Simulation summary

Q: What does r2SCAN+U give for rubidium cobalt oxide (Rb3Co4O8) (C2, #5)?
A: The maximum local magnetic moment is 2.91 Bohr magnetons, the magnetisation μ0M is 0.05 T and the energy change from FM to the most stable non-FM ordering is -357.1 meV per magnetic atom.

Task: estimate the r2SCAN+U result for chromium vanadium oxide (Cr2V3O6) (C2, #5).
Answer: maximum local magnetic moment 2.58 Bohr magnetons, magnetisation μ0M 0.00 T, absolute spin polarisation at the Fermi level 0.0 % and energy change from FM to the most stable non-FM ordering -178 meV per magnetic atom

Task: estimate the DFT (r2SCAN) result for the Ni-Pd-Zn compound NiPd3Zn (Cmmm, #65) (remark: the magnetic order is undecided).
Answer: maximum local magnetic moment 1.02 Bohr magnetons, magnetisation μ0M 0.23 T, absolute spin polarisation at the Fermi level 37 % and energy change from FM to the most stable non-FM ordering 4 meV per magnetic atom

Q: What does r2SCAN+rVV10 give for WSe6ICl6 (P-1) (remark: the magnetic order is undecided)?
A: The maximum local magnetic moment is 0.56 Bohr magnetons, the magnetisation μ0M is 0.00 T and the energy change from FM to the most stable non-FM ordering is -1 meV per magnetic atom.

Task: estimate the DFT (r2SCAN) result for manganese indium chromium oxide (Mn3InCr2O9) (P63cm, #185).
Answer: maximum local magnetic moment 3.08 Bohr magnetons, magnetisation μ0M 0.74 T and energy change from FM to the most stable non-FM ordering -78 meV per magnetic atom

Q: What does DFT-PBE give for europium iron arsenide (EuFe2As2) (I4/mmm, #139)?
A: The maximum local magnetic moment is 6.72 Bohr magnetons, the magnetisation μ0M is 0.94 T, the absolute spin polarisation at the Fermi level is 34 % and the energy change from FM to the most stable non-FM ordering is 9 meV per magnetic atom.
When it is measured, the ordered moment is 6.8 μB (for Eu, in the orthorhombic phase that it takes on cooling). When EuFe2As2 (Fmmm) is measured, the saturation moment per atom is 1.4 μB (in a saturating field, along c, 2 K, SQUID magnetometry).

Q: What does DFT (r2SCAN) give for the Ti-In-Pb compound Ti6InPb (Fm-3m, #225)?
A: The maximum local magnetic moment is 1.25 Bohr magnetons, the magnetisation μ0M is 0.71 T, the absolute spin polarisation at the Fermi level is 33 % and the energy change from FM to the most stable non-FM ordering is 33 meV per magnetic atom.

Q: What does r2SCAN+U give for CuCoP2O7 (P1, #1)?
A: The maximum local magnetic moment is 2.57 Bohr magnetons, the magnetisation μ0M is 0.00 T and the energy change from FM to the most stable non-FM ordering is -13 meV per magnetic atom.

Q: What does r2SCAN+U+rVV10 give for cobalt thorium iodide (CoThI6) (R3, #146)?
A: The maximum local magnetic moment is 2.65 Bohr magnetons, the magnetisation μ0M is 0.00 T and the energy change from FM to the most stable non-FM ordering is -1 meV per magnetic atom.

Q: What does DFT (r2SCAN) give for Cs2CrTe2 (P42/mcm) (remark: the magnetic order is undecided)?
A: The maximum local magnetic moment is 3.74 Bohr magnetons, the magnetisation μ0M is 0.21 T, the absolute spin polarisation at the Fermi level is 100 % and the energy change from FM to the most stable non-FM ordering is 2 meV per magnetic atom.

Q: What does r2SCAN+rVV10 give for gadolinium bismuth telluride (GdBiTe) (I4/mmm, #139)?
A: The maximum local magnetic moment is 7.08 Bohr magnetons, the magnetisation μ0M is 0.00 T, the absolute spin polarisation at the Fermi level is 0.0 % and the energy change from FM to the most stable non-FM ordering is -7 meV per magnetic atom.

Q: What does DFT (r2SCAN) give for lithium chromium nitride (Li2CrN2) (P-4m2, #115)?
A: The maximum local magnetic moment is 1.75 Bohr magnetons, the magnetisation μ0M is 0.50 T, the absolute spin polarisation at the Fermi level is 100 % and the energy change from FM to the most stable non-FM ordering is 6.7 meV per magnetic atom.

Task: estimate the DFT (r2SCAN) result for Aurivillius-phase Bi2NiO2F4 (I4/mmm, #139).
Answer: maximum local magnetic moment 1.66 Bohr magnetons, magnetisation μ0M 0.00 T and energy change from FM to the most stable non-FM ordering -98 meV per magnetic atom

Task: estimate the DFT (r2SCAN) result for UAlSi (P63/mmc).
Answer: maximum local magnetic moment 2.41 Bohr magnetons, magnetisation μ0M 0.00 T, absolute spin polarisation at the Fermi level 0.0 % and energy change from FM to the most stable non-FM ordering -30 meV per magnetic atom

Q: What does r2SCAN+rVV10 give for CsMgFeSe2S (Cmcm, #63)?
A: The maximum local magnetic moment is 3.50 Bohr magnetons, the magnetisation μ0M is 0.00 T and the energy change from FM to the most stable non-FM ordering is -225 meV per magnetic atom.

Task: estimate the DFT (r2SCAN) result for C15 GdFe2.
Answer: maximum local magnetic moment 7.62 Bohr magnetons, magnetisation μ0M 0.78 T, absolute spin polarisation at the Fermi level 60 % and energy change from FM to the most stable non-FM ordering -206 meV per magnetic atom
Experiment gives it a saturation magnetisation of 0.51 T (MgCu2 type, 298 K).

Q: What does r2SCAN+U give for nickel aluminum oxide (Ni3Al2O8) (C2/m, #12)?
A: The maximum local magnetic moment is 1.49 Bohr magnetons, the magnetisation μ0M is 0.18 T, the absolute spin polarisation at the Fermi level is 100 % and the energy change from FM to the most stable non-FM ordering is 67.6 meV per magnetic atom.

Task: estimate the DFT (r2SCAN) result for FeNiSn (F-43m).
Answer: maximum local magnetic moment 3.32 Bohr magnetons, magnetisation μ0M 0.91 T, absolute spin polarisation at the Fermi level 24 % and energy change from FM to the most stable non-FM ordering 26 meV per magnetic atom

Task: estimate the r2SCAN+D4 result for lithium molybdenum chloride (Li3MoCl6) (Cm, #8).
Answer: maximum local magnetic moment 1.79 Bohr magnetons and magnetisation μ0M 0.00 T

Q: What does DFT (r2SCAN) give for the Ce-Ga compound Ce3Ga (Pm-3m, #221)?
A: The maximum local magnetic moment is 1.12 Bohr magnetons, the magnetisation μ0M is 0.45 T, the absolute spin polarisation at the Fermi level is 57 % and the energy change from FM to the most stable non-FM ordering is 37 meV per magnetic atom.

Task: estimate the DFT (r2SCAN) result for LiNi2(PO4)2 (Amm2, #38).
Answer: maximum local magnetic moment 1.65 Bohr magnetons, magnetisation μ0M 0.34 T, absolute spin polarisation at the Fermi level 9 % and energy change from FM to the most stable non-FM ordering 10.6 meV per magnetic atom

Task: estimate the r2SCAN+U result for zinc iron rhodium oxide (ZnFeRhO4) (Imma, #74).
Answer: maximum local magnetic moment 4.00 Bohr magnetons, magnetisation μ0M 0.00 T and energy change from FM to the most stable non-FM ordering -7 meV per magnetic atom

Task: estimate the DFT-PBEsol result for Ca2MnCoH8 (Amm2) (remark: the magnetic order is undecided).
Answer: maximum local magnetic moment 1.05 Bohr magnetons, magnetisation μ0M 0.00 T, absolute spin polarisation at the Fermi level 0.0 % and energy change from FM to the most stable non-FM ordering -3 meV per magnetic atom

Task: estimate the DFT (r2SCAN) result for iron gallium nitride (Fe7GaN2) (Fm-3m, #225).
Answer: maximum local magnetic moment 3.18 Bohr magnetons, magnetisation μ0M 1.86 T, absolute spin polarisation at the Fermi level 73 % and energy change from FM to the most stable non-FM ordering 24 meV per magnetic atom